DFT results

## tantalum mononitride (TaN), slab model of the (10-10) surface, ~8 Å thick, outermost Ta replaced by V
DFT (PBE) results
total magnetic moment per atom: 0.3 Bohr magnetons per atom

## CaMnO3 (space group Pnma), (100) surface, 10.6 Å film
LAK results
remark: not the ground state
total magnetic moment per atom: 0.6 Bohr magnetons per atom

## sodium iron arsenide (NaFeAs), slab model of the (100) surface, ca. 8 Å thick, in the ordered crystal's own setting, outermost As sites occupied by Sn
revPBE results
total magnetic moment per atom: 0.6 Bohr magnetons per atom

## L12 PrPt<sub>3</sub>
DFT (PBEsol) results
total magnetic moment per atom: 0.4 Bohr magnetons per atom

## LaGdPt<sub>2</sub>Bi<sub>2</sub> intermetallic (space group P-4m2)
DFT (PBEsol) results
total magnetic moment per atom: 1.2 Bohr magnetons per atom

## scandium vanadium nitride (Sc<sub>2</sub>VN<sub>3</sub>), slab model of the (10-10) surface, film thickness ~8 Å, {211}-oriented with respect to the parent cubic axes, In in place of the outermost Sc
r2SCAN meta-GGA results
total magnetic moment per atom: 0.1 Bohr magnetons per atom

## titanium cobalt indium nitride (TiCo<sub>2</sub>InN) (space group P4/mmm)
DFT-LDA results
total magnetic moment per atom: 0.4 Bohr magnetons per atom

## titanium chromium chloride (TiCrCl<sub>6</sub>) (space group C2)
rev-vdW-DF2 results
total magnetic moment per atom: 0.5 Bohr magnetons per atom

## Mn<sub>2</sub>Fe<sub>3</sub> intermetallic (space group C2/m), (001) slab, 13.3 Å thick film
DFT (PBEsol) results
total magnetic moment per atom: 1.9 Bohr magnetons per atom

## rubidium osmium bromide (Rb<sub>2</sub>OsBr<sub>6</sub>) (space group Fm-3m), (111) slab, 17.9 Å thick film
r2SCAN meta-GGA results
total magnetic moment per atom: 0.2 Bohr magnetons per atom

## KNi2S2 (space group I4/mmm), (101) surface, 3.7 Å film
DFT (PBE) results
remark: doubtful
total magnetic moment per atom: 0.1 Bohr magnetons per atom

## ZrVS<sub>2</sub>Se<sub>2</sub> (space group Pm), atomically thin sheet, 1L
vdW-DF2 results
total magnetic moment per atom: 0.2 Bohr magnetons per atom

## bcc Fe (space group Im-3m), (001) surface, 4.3 Å film
PBE+rVV10L results
total magnetic moment per atom: 2.8 Bohr magnetons per atom

## PdNi<sub>5</sub> intermetallic (space group P2/m), (001) slab, 6.1 Å thick film
vdW-DF-cx results
total magnetic moment per atom: 0.7 Bohr magnetons per atom

## Mn<sub>2</sub>PtNi<sub>9</sub> intermetallic (space group P4/mmm)
DFT (PBEsol) results
total magnetic moment per atom: 1.0 Bohr magnetons per atom

## B20 manganese silicide
DFT (PBEsol) results
total magnetic moment per atom: 0.5 Bohr magnetons per atom
measured: saturation moment per atom 0.2 μB (cubic B20, single crystal, SQUID magnetometry)

## MnZnPd<sub>2</sub> intermetallic (space group Pmmm), (110) slab, 4.5 Å thick film
RPBE results
total magnetic moment per atom: 1.1 Bohr magnetons per atom

## tungsten vanadium oxide (WVO<sub>4</sub>) (space group Cmmm), (100) slab, 13.3 Å thick film
RPBE results
total magnetic moment per atom: 0.3 Bohr magnetons per atom

## RuCo intermetallic (space group P2/m)
PW91 results
total magnetic moment per atom: 0.5 Bohr magnetons per atom

## FePtNi2 (space group Pmmm)
r2SCAN meta-GGA results
total magnetic moment per atom: 1.2 Bohr magnetons per atom

## α-cobalt metal (space group P6<sub>3</sub>/mmc), (0001) slab, 11.9 Å thick film
DFT (PBEsol) results
total magnetic moment per atom: 1.7 Bohr magnetons per atom

## Tl<sub>2</sub>VCS (space group P-6m2), (11-20) slab, 5.1 Å thick film
r²SCAN+rVV10 results
remark: doubtful
total magnetic moment per atom: 0.2 Bohr magnetons per atom

## CdCl2-type cobalt dichloride, atomically thin sheet, 3 monolayers
rVV10 results
total magnetic moment per atom: 1.0 Bohr magnetons per atom

## sodium copper fluoride (Na<sub>2</sub>CuF<sub>4</sub>) (space group P2<sub>1</sub>/c)
mBJ results
total magnetic moment per atom: 0.1 Bohr magnetons per atom

## CdCl2-type nickel dichloride (space group R-3m), atomically thin sheet, 2 monolayers
DFT-LDA results
total magnetic moment per atom: 0.7 Bohr magnetons per atom

## sodium rhenium iodide (Na<sub>2</sub>ReI<sub>6</sub>) (space group R-3), atomically thin sheet, 1L
DFT (PBE) results
total magnetic moment per atom: 0.3 Bohr magnetons per atom

## Mn<sub>4</sub>Fe<sub>8</sub>Co<sub>3</sub>Ni intermetallic (space group I4mm)
DFT (PBEsol) results
total magnetic moment per atom: 2.0 Bohr magnetons per atom

## CuAu-type NiPt, (110) slab, 9.5 Å thick film
vdW-DF-cx results
total magnetic moment per atom: 0.6 Bohr magnetons per atom

## CoNiAl<sub>2</sub> intermetallic (space group P4/mmm)
r2SCAN meta-GGA results
total magnetic moment per atom: 0.2 Bohr magnetons per atom

## Heusler Ru<sub>2</sub>FeSn, (110) slab, 4.3 Å thick film
WC results
total magnetic moment per atom: 0.7 Bohr magnetons per atom

## CoCu intermetallic (space group Pmmn), (001) slab, 5.0 Å thick film
DFT (PBE) results
total magnetic moment per atom: 0.8 Bohr magnetons per atom

## vanadium aluminum boride (V<sub>2</sub>AlB<sub>2</sub>) (space group Cmmm)
DFT (PBEsol) results
total magnetic moment per atom: 0.2 Bohr magnetons per atom